First-principles data

At the PET-OMAD-S (machine-learned potential) level, Y2ScAlN4 [R3m] (remark: without LO-TO splitting) shows a highest phonon wavenumber at q = 0 (without LO–TO splitting) of 646 cm⁻¹.
Experiment gives BN (hexagonal, P63/mmc) a band gap of 6.4 eV (approximate). At the DFT-PBE level, boron nitride [No. 42] shows a calculated maximum gap around the Fermi energy of 3.425 eV and a calculated energy separation between the highest filled and lowest empty states of 3.425 eV.
At the DFT (LDA) level, a nanosheet of W2SeTe3 [No. 12] (2-layer-thick film) shows a calculated electronic band gap of 1.01 eV.
According to DFT-r2SCAN, a nitrogen substitutional on carbon (NC) (site 2 of 6) in ZrSiC2 [No. 156] (1/24 substitution) (remark: doubtful) has a total spin magnetic moment of the cell of 0.923 μB.
At the DFT-PBEsol level, Ta3CN2 [Amm2] shows an electronic density of states near the Fermi level (within about 0.4 eV) of 0.223 states/eV per atom.
At the DFT-r2SCAN level, BiY3Cl12 [No. 229] (remark: doubtful) shows a directional harmonic mean hole mass ⟨1/mh*⟩⁻¹ of 2.075 m_e.
At the DFT-PBEsol level, a lead substitutional on sodium (PbNa) (7-fold site) in FeMnNa4Cl8 [No. 10] (x_Pb = 12.5%) shows a length of lattice vector a of 6.928 Å, a unit-cell edge length b of 3.788 Å, a unit-cell edge length c of 11.74 Å, a ⟨d⟩ from the doped site to its 7 NNs of 2.912 Å and a change in average atomic volume of 1.741 %.
According to r²SCAN+D3(BJ), the (11-20) face of AlIn2P2As [No. 156] (10.4 Å thick) (remark: doubtful: it includes the strain energy of another functional's geometry) has a γ_surf of 0.87 J m⁻².
At the CHGNet 0.3.0 (machine-learned potential) level, SnSiO4 [Pmn21] shows a volume per atom of 10.2 Å3/atom.
At the DFT-PBE level, a nanosheet of boron monophosphide [No. 194] (4-layer-thick film) shows an ionization potential (IP) of 5.47 eV.
According to r²SCAN+rVV10, the (001) surface of W2Ag [Fmmm] (13.9 Å film) has a γ_surf of 4.40 J m⁻².
According to DFT-r2SCAN, a selenium substitutional on phosphorus (SeP) in CuSrP [No. 194] (1/8 substitution) has an energy of substitution of -0.19 eV.
According to DFT-PBE, the (11-20) surface of Y2SSe2 [P-6m2] (6.6 Å film) has an electron affinity of 3.38 eV.
According to DFT-r2SCAN, the (11-20) face of wurtzite indium(III) nitride (3.6 Å thick) has an average nearest-neighbor distance ⟨dNN⟩ of 2.056 Å, a slab thickness d between the centres of the outermost atoms of 1.819 Å and a minimum nearest-neighbour distance of 2.056 Å.
As measured, Mo (Im-3m) has a mean surface energy of 1.96 J/m² (at melting point). At the DFT-r2SCAN level, the (111) face of molybdenum [No. 229] (9.9 Å thick) shows a γ_surf of 3.23 J m⁻².
At the rev-vdW-DF2 level, a nanosheet of monoclinic germanium monoarsenide (1L nanosheet) shows an ionization potential (IP) of 5.35 eV.
According to DFT-PBEsol, SnGe [No. 12] (ε_biaxial = +4.5%, strain plane (010)) has a length of lattice vector a of 6.405 Å, a unit-cell edge length b of 5.176 Å and a unit-cell edge length c of 6.282 Å.
At the HSEsol level, a (100)-oriented film of zirconium oxide (around 7 Å in thickness) shows a calculated electronic band gap of 4.98 eV.
At the HSE03 level, a neutral Si-on-Ge antisite in GeSi2N4 [P21/m] (28-atom cell) shows a calculated maximum gap around the Fermi energy of 4.831 eV and a calculated energy separation between the highest filled and lowest empty states of 4.831 eV.
According to DFT (LDA), In3AlGaP5 [Cm] has a calculated electronic band gap of 1.00 eV.
According to PW91, GaAlBP3 [No. 6] (remark: doubtful: it includes the strain energy of another functional's geometry) has a mixing energy relative to Ga2BP3 and Al2BP3 in the Pm structure of 1.600 meV atom⁻¹.
According to rSCAN, Al2Li3 [No. 166] has an electronic density of states near the Fermi level (within about 0.4 eV) of 0.181 states/eV per atom.
In experiments on SnSe (orthorhombic (GeS-type, Pnma)), the electron affinity is 4.03 eV ((100) face, photoemission plus optical absorption). At the HSE06@PBE level, a nanosheet of orthorhombic tin(II) selenide [No. 62] (3-layer-thick film) shows an electron affinity of 3.44 eV.
In the lab, bulk AgInTe2 (chalcopyrite, I-42d) shows a band gap of 0.96 eV. According to DFT-PBE, the (11-20) face of silver indium ditelluride [No. 160] (9.3 Å thick) has a calculated electronic band gap of 0.57 eV.